DFT results

Q: What does DFT-PBE give for ZrFe2MnTe2 (No. 115)?
A: The heat of formation is -0.20 eV atom⁻¹.

Task: estimate the DFT-PBE result for MnVTa (No. 74).
Answer: atomic volume 14.2 Å3/atom

Q: What does r2SCAN+rVV10 give for CoW2B2 (No. 71)?
A: The atomic volume is 10.1 Å3/atom.
In the lab, it shows a volume of 10.26 Å³/atom (diffraction).

Task: estimate the DFT-r2SCAN result for YNaSi2O6 (No. 14).
Answer: ρ 3.30 g cm⁻³, energy relative to competing phases 5 meV atom⁻¹ and cohesion energy 6.32 eV atom⁻¹

Task: estimate the r2SCAN+rVV10 result for Al3UC3 (No. 194) (remark: the magnetic order is undecided).
Answer: max. atomic moment 1.91 μB, μ0M 0.34 T, abs((N_↑ − N_↓)/(N_↑ + N_↓)) at EF 5 % and min(E_non-FM) − EFM 0.0 meV per magnetic atom

Q: What does DFT-PBE give for rutile VO2 (No. 136)?
A: The ρ is 4.62 g cm⁻³, the energy relative to competing phases is 27 meV atom⁻¹, the cohesion energy is 6.22 eV atom⁻¹ and the electronic density of states at the Fermi level N(EF) is 0.49 per eV per atom.
In experiments on it, the density is 4.65 g/cm³ (C4 (rutile type)). In experiments on VO2 (P21/c), the cohesive energy is 5.96 eV per atom (heats of formation).

Q: What does DFT-r2SCAN give for Cu2Ni6Co9Y2 (No. 166)?
A: The atomic volume is 12.5 Å3/atom.

Task: estimate the DFT-r2SCAN result for CoLuSi (No. 189).
Answer: atomic volume 16.2 Å3/atom

Q: What does DFT-r2SCAN give for KEuW2O6 (Fm-3m)?
A: The K0 is 222 GPa.

Task: estimate the DFT-r2SCAN result for MnTl2GeTe4 (No. 121).
Answer: K0 24 GPa

Task: estimate the DFT-r2SCAN result for ordered Cs0.5K0.5FeS2 (No. 2).
Answer: heat of formation -1.07 eV atom⁻¹

Task: estimate the r2SCAN+rVV10 result for MnS (P63/mmc).
Answer: ρ 4.31 g cm⁻³, energy relative to competing phases -70 meV atom⁻¹ and cohesion energy 4.38 eV atom⁻¹
When MnS (Fm-3m) is measured, the cohesive energy is 773.7 kJ/mol, or 4.009 eV per atom (298.15 K, atomisation enthalpy at 298 K). When MnS (α, cubic, Fm-3m) is measured, the density is 4 g/cm³ (298 K).

Q: What does r2SCAN+D4 give for SbOF3 (I-43m)?
A: The atomic volume is 13.7 Å3/atom.

Task: estimate the r2SCAN+rVV10 result for Rb2Si2O5 (No. 14).
Answer: magnetic moment 0.00 μB/atom

Task: estimate the DFT-r2SCAN result for MnNiLiO4 (No. 74).
Answer: magnetic moment 0.14 μB/atom

Q: What does DFT-PBE give for FeMn5P3 (No. 40)?
A: The atomic volume is 11.6 Å3/atom.

Task: estimate the DD-r2SCANH with spin-orbit coupling result for ScLiSe2 (No. 131).
Answer: smallest vertical gap relative to the band gap Eg, both from DD-r2SCANH 0.00 eV

Q: What does derived from G0W0 from HSE06 give for BiRbClF6 (No. 2)?
A: The one-shot GW bandgap correction ΔEg on top of HSE06 is 2.88 eV.

Q: What does DFT-PBE give for BaVO3 (Pm-3m)?
A: The K0 is 172 GPa.

Task: estimate the DFT-PBE result for SnIrHf (No. 216).
Answer: calculated band gap 0.00 eV

Task: estimate the DFT-r2SCAN result for Al6Cr (No. 149) (remark: the magnetic order is undecided).
Answer: max. atomic moment 2.85 μB, μ0M 0.01 T and abs((N_↑ − N_↓)/(N_↑ + N_↓)) at EF 7 %

Task: estimate the DFT-r2SCAN result for NiSr2Si (No. 194).
Answer: heat of formation -0.38 eV atom⁻¹

Task: estimate the DFT-r2SCAN result for AlCu3Pa2 (No. 194).
Answer: magnetic moment 0.33 μB/atom

Q: What does DFT-r2SCAN give for In2Os2Hf3Li2 (No. 139)?
A: The ρ is 11.54 g cm⁻³, the energy relative to competing phases is 50 meV atom⁻¹, the cohesion energy is 5.28 eV atom⁻¹ and the electronic density of states at the Fermi level N(EF) is 0.38 per eV per atom.

Q: What does DFT-r2SCAN give for Ga4Ni5 (No. 162)?
A: The heat of formation is -0.34 eV atom⁻¹.

Q: What does DFT-HSE06 give for TaAlSrO5 (No. 15)?
A: The magnetic moment is 0.00 μB/atom.

Task: estimate the DFT-r2SCAN result for WHfN2 (No. 194).
Answer: atomic volume 10.9 Å3/atom

Q: What does DFT-PBE give for ThOs2 (P63/mmc) (no spin)?
A: The modulus of rigidity is 34 GPa and the Young's modulus E is 96 GPa.

Q: What does r2SCAN+rVV10 give for Bi8Mg8Gd3 (No. 166)?
A: The heat of formation is -0.54 eV atom⁻¹.

Q: What does the Wannier-Mott model (on r2SCAN's masses and permittivity) give for Sn2Sr5P6 (No. 55)?
A: The excitonic binding energy EB from the Mott–Wannier model is 0.030 eV and the exciton Bohr radius (Wannier-Mott model) is 28.3 angstrom.

Task: estimate the r2SCANh result for GaLaTeO6 (No. 149).
Answer: heat of formation -2.25 eV atom⁻¹

Task: estimate the DFT-PBE result for Fe5Ga3O12 (P1).
Answer: max. atomic moment 3.61 μB, μ0M 0.00 T and min(E_non-FM) − EFM -154 meV per magnetic atom